First-principles data

When Cu7Pd2 intermetallic (P-31m) is calculated with PET-OMat-S (machine-learned potential), the formation energy is -0.05 eV per atom.
When shandite-type Co3Sn2S2 (-0.5% biaxial strain parallel to (10-10)) is calculated with DFT-PBEsol, the volume is 14.9 Å³ per atom. Measurements on unstrained Co3Sn2S2 (R-3m) find a volume of 15.54 Å³/atom (diffraction).
We ran DFT-PBEsol on m-zirconia (shear strain of +3% between the [010] and [100] directions) and found that its mean electron effective mass is 1.43 electron masses.
When ZrCo7 (P-6m2) is calculated with DFT-PBEsol, the elastic constant C13 is 136.5 GPa, the elastic constant C33 is 368.4 GPa, the elastic constant C44 is 80.62 GPa, the largest spin moment on one atom is 1.555 μB, the Poisson's ratio (Hill average) is 0.347 and the longitudinal speed of sound in a polycrystal is 5.729 km/s.